Mn<sub>3</sub>Co<sub>13</sub> in Cmm2, No. 35 by MACE-MPA-0 (machine-learned potential) -> lowest optical phonon frequency at Γ (imaginary shown as negative) 95.13 1/cm
BaC2 in C2/m by PBEsol -> average Ba-site bond length (10 nearest neighbors) 3.167 Å
Pt<sub>5</sub>Cu<sub>7</sub> in Cm, No. 8 by SevenNet-0 (machine-learned potential) -> compression modulus 178 GPa
Br (bromine) in Fmmm, No. 69 by HSE06+D3 -> atomic volume 39.9 A^3/atom [lab value: Br (Cmce): volume = 33.99 Å³/atom (250 K, diffraction)]
BaTi<sub>2</sub>O<sub>5</sub> (barium dititanate) in Pnma, No. 62, biaxial ε<sub>∥</sub> = +0.75%, (100) plane by GW (G₀W₀@r²SCAN) -> calculated minimum direct energy gap 5.026 eV
VWMoMn in P42/mmc, +1% uniaxial strain along [001] by r2SCAN -> atomic volume 13.9 A^3/atom
YGaI<sub>2</sub>Cl<sub>2</sub> in P-1, No. 2, biaxial ε<sub>∥</sub> = +1%, (001) plane by r²SCAN+rVV10 -> atomic volume 35.3 A^3/atom
TiCoNi in I4mm, No. 107, external pressure of 7.5 GPa by PBEsol -> electronic DOS in a window of about ±0.2 eV centered on the Fermi energy 1.080 states/eV per atom, Fermi-surface average of v<sub>F</sub> 1.682 10⁵ m/s, spin polarization around the Fermi energy -31.15 %, max. atomic spin moment m<sub>s</sub> 0.717 μB
Al4GaAs5 in I-4 by PET-MAD-S 1.6 (machine-learned potential) -> Debye temperature from elastic constants 367.3 K
Sr<sub>2</sub>Sc<sub>2</sub>O<sub>5</sub> in P4/mmm, No. 123 by PBEsol (remark: without LO-TO splitting) -> highest-frequency Γ mode without LO–TO splitting 775 1/cm
PtAuPb<sub>2</sub> in P-3m1, No. 164 by LDA -> C<sub>13</sub> 76.23 GPa, C<sub>33</sub> 199.1 GPa, C<sub>44</sub> 29.82 GPa, Poisson's ratio from the Hill-averaged bulk and shear moduli 0.385, longitudinal acoustic velocity (polycrystalline average) 2.981 km/s, v<sub>t</sub> (polycrystal) 1.289 km/s
Al<sub>5</sub>N<sub>3</sub>PAs in R3m, No. 160 by PET-MAD-S 1.6 (machine-learned potential) -> E<sub>form</sub> -0.87 eV per atom